Compound & Symmetry & System & Theory & Remark & Result & experiment \\
\hline
zinc-blende CdS & - & +3% shear strain between [110] and [001] & PET-OMat-S (machine-learned potential) & - & mean lattice thermal conductivity at 300 K 16.61 W/(m K); mean lattice thermal conductivity at 300 K with a single isotope of each element 17.42 W/(m K) & unstrained CdS (P63mc): thermal conductivity = 20 W/(m K) (283 K, handbook value) \\
Al$_{2}$TeSe$_{4}$ & I4/m, No. 87 & +1% biaxial strain in the (001) plane & PET-MAD-S 1.6 (machine-learned potential) & - & mean lattice thermal conductivity at 300 K 4.104 W/(m K); lattice thermal conductivity across the c axis at 300 K 3.536 W/(m K); lattice thermal conductivity along the c axis at 300 K 5.241 W/(m K); mean lattice thermal conductivity at 300 K with a single isotope of each element 4.200 W/(m K) & - \\
BaO & P6$_{3}$/mmc, No. 194 & at 2 GPa & r2SCAN & doubtful: two programs disagree under PBEsol & mean lattice thermal conductivity at 300 K 6.564 W/(m K); lattice thermal conductivity across the c axis at 300 K 5.389 W/(m K); lattice thermal conductivity along the c axis at 300 K 8.914 W/(m K); mean lattice thermal conductivity at 300 K with a single isotope of each element 6.580 W/(m K) & BaO (Fm-3m) at ambient pressure: thermal conductivity = 2.3 W/(m K) (300 K), thermal conductivity = 3 W/(m K) (ceramic, 298 K) \\
ThO$_{2}$ & Fm$\bar{3}$m, No. 225 & -1.5% uniaxial strain along [111] & PET-MAD-S 1.6+D3(BJ) (machine-learned potential) & - & mean lattice thermal conductivity at 300 K 13.56 W/(m K); lattice thermal conductivity across the c axis at 300 K 12.86 W/(m K); lattice thermal conductivity along the c axis at 300 K 14.97 W/(m K); mean lattice thermal conductivity at 300 K with a single isotope of each element 13.57 W/(m K) & unstrained ThO2 (Fm-3m): thermal conductivity = 14 W/(m K) (300 K), thermal conductivity = 13 W/(m K) (300 K, sample density 9.1 g/cm3); unstrained ThO2 (cubic, Fm-3m): thermal conductivity = 10 W/(m K) (ceramic, 293 K) \\